Computed values

baddeleyite-type NbNO, +3% (001) biaxial strain, out-of-plane dimension fixed
functional: HSE06@PBE
calculated E_g: 3.04 eV
observed: NbNO (P21/c): band gap 2.1 eV (film)

novgorodovaite (CaCH₂O₃Cl), biaxial ε_∥ = -1%, (001) plane
functional: HSE06@PBE
calculated E_g: 5.20 eV

HfTaNb2N4 (space group P2/m), at 5 GPa
functional: r²SCAN
calculated E_g: 0.00 eV

Pb2ZrTiO6 (space group Pmm2), +1% biaxial strain in the (100) plane
functional: GW (G0W0@PBE)
calculated E_g: 3.77 eV

ordered InP₀.₂₅As₀.₇₅ (space group P4̄m2)
functional: GGA-PBEsol
calculated E_g: 0.00 eV

Sn₂Pb₃SeTe₄ (space group Cm)
functional: DFT-LDA
calculated E_g: 0.24 eV

PtMnSb (space group I4̄m2)
functional: PBE+SOC
remark: not the ground state
calculated E_g: 0.00 eV

K2PtH6 (space group Fm-3m)
functional: HSE06@PBE
calculated E_g: 4.99 eV

BaSrHf2O6 (space group Cmmm)
functional: HSE06@PBE
calculated E_g: 5.38 eV

SrCaRu₂O₆ (space group Amm2), ε_[010] = -2%, uniaxial
functional: GGA-PBE
calculated E_g: 0.00 eV

CrMoCN (space group P3m1)
functional: r²SCAN
calculated E_g: 0.00 eV

HfW₂N₃ (space group P3̄m1)
functional: GGA-PBE
calculated E_g: 0.00 eV

Li₅ZrNAs₂ (space group P4/mmm)
functional: TPSS
calculated E_g: 0.00 eV

beta-LiGaO₂
functional: HSE06@PBE
calculated E_g: 5.02 eV
observed: band gap 5.6 eV (orthorhombic)

BaCaMoWO₈ (space group I4̄)
functional: GGA-PBE
calculated E_g: 3.83 eV

W4S2Se3Te3 (space group P3m1)
functional: HSE
calculated E_g: 0.28 eV

Hf₂TiSiO₈ (space group I4̄m2), +2.4% shear, axes [110] and [001]
functional: LAK
calculated E_g: 4.18 eV

Ca₂OsH₆ (space group Fm3̄m), biaxial ε_∥ = +1%, (110) plane
functional: GGA-PBEsol
calculated E_g: 2.62 eV

tetragonal zircon BiVO₄, pressure: 3 GPa
functional: HSE
calculated E_g: 3.52 eV

BaSrHfTiO₆ (space group F4̄3m), biaxial ε_∥ = -2.25%, (001) plane
functional: GW (G0W0@PBE)
calculated E_g: 4.06 eV

orthorhombic FeTe₂
functional: r²SCAN
calculated E_g: 0.36 eV
observed: band gap 0.92 eV (marcasite, polycrystal, thermal gap, from data above 600 K)

1T-TiSe₂, biaxial ε_∥ = -2.4%, (0001) plane
functional: r2SCAN+rVV10
calculated E_g: 0.00 eV
observed: unstrained TiSe2 (1T, normal state (1x1x1), P-3m1): band gap 0.08 eV (300 K, ARPES)

BeZnS₂ (space group R3m)
functional: PBE+U
calculated E_g: 2.99 eV

3C-SiC
functional: PBEsol+D3(BJ)
calculated E_g: 1.23 eV
observed: band gap 2.3 eV (β, sphalerite, 298 K)